Calculated properties

| crystal | symmetry | case | method | computed energy band gap [eV] | experiment |
|---|---|---|---|---|---|
| rhombohedral graphite (C) | R-3m | sheet, 3 layers | DFT-PBE | 0.0 | C (graphene): band gap 0.5 eV (monolayer, film, epitaxial layer periodically bonded to SiC substrate, grown at 1360 C; not free-standing graphene, angle-resolved photoemission) |
| monoclinic Cu2GeS3 | Cc | (010) surface, 5.7 Å film | DFT-PBE | 0.0 | bulk Cu2GeS3 (Cc): band gap 1.65 eV (powder, 295 K, quantum-efficiency edge) |
| MoSeTe | P-3m1, no. 164 | freestanding sheet, layer number N = 1 | HSE06@PBE | 1.8 | - |
| AgBP2S6 | C2, no. 5 | - | r²SCAN+rVV10 | 1.3 | - |